1. AlIn4GaP4As2 [Cm]: HSE06 hybrid DFT volume per atom 24.7 A^3/atom
2. Ta5WRu4 [P4/mmm]: MACE-MPA-0 (machine-learned potential) volume per atom 16.2 A^3/atom
3. ordered InP0.5As0.5 [Pmc2_1]: DFT (PBEsol) volume per atom 26.8 A^3/atom
4. CaMgBi [I4/mmm]: r2SCAN meta-GGA volume per atom 28.2 A^3/atom
5. Sc4SbTeSe2 [P2/m]: HSE06 hybrid DFT volume per atom 22.5 A^3/atom
6. Sc4RuZn intermetallic [P4/mmm]: r2SCAN meta-GGA volume per atom 20.3 A^3/atom
7. Sc5Ag4Tl intermetallic [P4/mmm]: r2SCAN meta-GGA volume per atom 20.6 A^3/atom
8. cesium potassium sodium arsenide Cs3KNa2As2 [C2/m]: DFT (PBEsol) volume per atom 41.7 A^3/atom
9. cadmium tin oxide Cd2SnO4 [Pbam]: r2SCAN+rVV10 volume per atom 12.5 A^3/atom [measured: volume = 12.51 Å³/atom (diffraction)]
10. Ta3NbRu5Co intermetallic [Cm]: PET-OMat-S (machine-learned potential) volume per atom 15.3 A^3/atom
11. ordered Ta0.5Nb0.5Mo5 [C2/m]: HSE06 hybrid DFT volume per atom 15.8 A^3/atom
12. Nb2VMo [F-43m]: r2SCAN meta-GGA volume per atom 16.1 A^3/atom
13. NbW2Mo4 intermetallic [Fmmm]: r2SCAN meta-GGA volume per atom 16.0 A^3/atom
14. K2CdSnS4 [C2]: DFT (PBEsol) volume per atom 28.0 A^3/atom
15. molybdenum cobalt silicide MoCoSi [F-43m]: PET-OMat-S (machine-learned potential) volume per atom 14.2 A^3/atom
16. ZrTa2Ge6 [C222]: r2SCAN meta-GGA volume per atom 16.6 A^3/atom
17. yttrium silver sulfide YAgS2 [P3m1]: HSE06 hybrid DFT volume per atom 23.5 A^3/atom
18. SrMg2O3 [Immm]: rigid-ion Morse (force field) volume per atom 12.4 A^3/atom
19. RbLiH2Cl4 [I222]: PBEsol+D3 volume per atom 21.7 A^3/atom
20. Fe2CoNi3 intermetallic [Cmmm]: EAM (force field) volume per atom 11.2 A^3/atom
21. In3Se2S2 [Imma]: DFT (PBEsol) volume per atom 25.3 A^3/atom
22. LiCu2TaSeS3 [Cm]: WC volume per atom 23.2 A^3/atom
23. Sr2Pd4InGa [C2/c]: PET-OMat-S (machine-learned potential) volume per atom 23.6 A^3/atom
24. MgFeRhPt intermetallic [F-43m]: DFT (PBEsol) volume per atom 14.0 A^3/atom